1. SnSi₃Ge₄ in R3m, #160: mBEEF (remark: doubtful: it includes the strain energy of another functional's geometry) formation energy 0.08 eV/atom
2. AgZr₆Al in P4/mmm, #123: DFT-HSE06 electronic DOS in a window of about ±0.2 eV centered on the Fermi energy 0.848 states/eV per atom, shear modulus (VRH average) 43.34 GPa, VRH-averaged elastic modulus E 113.8 GPa, single-crystal elastic constant C11 150.6 GPa, single-crystal elastic constant C12 73.05 GPa, single-crystal elastic constant C13 78.81 GPa
3. V₃IrPt₂ in C2/m, #12: DFT-PBEsol Debye temperature from elastic constants 446.8 K
4. HfTaNbC₃ in Imm2, #44, -1% uniaxial strain along [100]: DFT-PBEsol frequency of the lowest Γ-point optical mode (negative values denote imaginary frequencies) 142.7 cm-1
5. Ga₆P₃As₂Sb in Pmm2, #25: DFT-PBEsol atomic volume 22.2 Å³ per atom
6. Ca4Mg4SnGe3 in I4mm: SCAN+rVV10 (remark: doubtful: it includes the strain energy of another functional's geometry) formation energy -0.60 eV/atom
7. KYS₂ in P3̄m1, #164: SCAN computed direct band gap 3.439 eV
8. Ta4Mo3 in I4/mmm: DFT-PBEsol electronic DOS in a window of about ±0.2 eV centered on the Fermi energy 0.791 states/eV per atom, shear modulus (VRH average) 72.57 GPa, VRH-averaged elastic modulus E 197.7 GPa, single-crystal elastic constant C11 378.2 GPa, single-crystal elastic constant C12 169.3 GPa, single-crystal elastic constant C13 171.6 GPa
9. LiScSn₂O₆ in R3, #146: DFT-HSE06 frequency of the lowest Γ-point optical mode (negative values denote imaginary frequencies) 166.6 cm-1
10. ZrNb2N3 in R32: optB88-vdW electronic DOS in a window of about ±0.4 eV centered on the Fermi energy 0.346 states/eV per atom
11. L10 FePt in P4/mmm: PBEsol+SOC magnetic moment 1.58 μB/atom; vs observed: net moment 1.7 μB/atom
12. Al₃As₂Sb in Imm2, #44: DFT-PBEsol shear modulus (VRH average) 35.38 GPa, VRH-averaged elastic modulus E 89.83 GPa, VRH Poisson's ratio 0.270, Vickers hardness (empirical model) 5.342 GPa, polycrystalline longitudinal sound velocity 5.340 km/s
13. Ca₂Cu₂AsSb in P6̄m2, #187: DFT-r2SCAN (remark: without LO-TO splitting) highest-frequency Γ mode without LO–TO splitting 238 cm-1
14. CuTl3Sb2Te2 in P-4m2, on the lattice of CuIn3Sb2Te2: DFT-PBEsol (remark: without LO-TO splitting) highest-frequency Γ mode without LO–TO splitting 183 cm-1
15. Sc₂SbAs in R3̄m, #166: r2SCAN-L atomic volume 22.8 Å³ per atom
16. In₄GaP₄As in I4̄m2, #119, at 0.5 GPa: DFT-PBEsol atomic volume 24.6 Å³ per atom